Calculated properties

Ca₂WSeO₈ (P2/c), +0.75% uniaxial strain along [100]
functional: DFT (r2SCAN)
hole mass (harmonic mean over directions): 2.351 m_e
energy relative to the unstrained cell: 0.177 meV/atom
uniaxial stress, positive in tension: 0.778 GPa

AuIn2 (Fm-3m), +5.4% shear strain between [001] and [110]
functional: OFR2
remark: doubtful: the k-mesh, or the interpolation on it, may be too coarse
density of states within about 0.2 eV of the Fermi level: 0.348 states/eV per atom
mean Fermi velocity: 11.08 10⁵ m/s

IrPd₃ (Pm3̄m)
functional: DFT-PBEsol
volume: 14.4 Å³/atom

Cu₄Ag₂Al₉ (C2/m), +1.5% uniaxial strain along [010], other dimensions held
functional: EAM (force field)
energy relative to the unstrained cell: 1.688 meV/atom
uniaxial stress, positive in tension: 2.238 GPa

Sr₄As₂ClBr (Imma)
functional: hybrid DFT (HSE06)
density: 4.006 g/cm³
mean distance to the nearest neighbour: 3.090 Å
lattice constant a: 8.952 Å
lattice constant b: 12.84 Å
lattice constant c: 8.884 Å

diiron silicide (P3̄m1), spins alternating (11-20) planes
functional: PBEsol+SOC
remark: doubtful: a label or description may not fit the structure that was computed
net moment: 0.00 μB/atom

Cu₂Ni₃Sn₂ (Cm)
functional: DFT-PBEsol
volume: 14.9 Å³/atom

MgHgSi₂P₄ (I4̄)
functional: DFT (LDA)
mean electron mass: 0.27 m_e

VNi₅ (Cmmm), -1.5% uniaxial strain along [001]
functional: DFT-PBEsol
volume: 10.6 Å³/atom

Pb₅SnSe₃S₃ (P4/mmm)
functional: DFT (LDA)
shear modulus (Hill average): 34.56 GPa
Young's modulus (Hill average): 87.44 GPa
elastic constant C11: 106.4 GPa
elastic constant C12: 66.26 GPa
elastic constant C13: 13.73 GPa
elastic constant C33: 158.5 GPa

tetradymite-type Sb₂SeTe₂
functional: DFT (LDA)
calculated band gap: 0.00 eV
experiment: band gap = 0.34 eV (296 K, optical transmission)

InGa₂AlAs₄ (I4̄)
functional: MACE-MPA-0 (machine-learned potential)
energy of formation: -0.34 eV/atom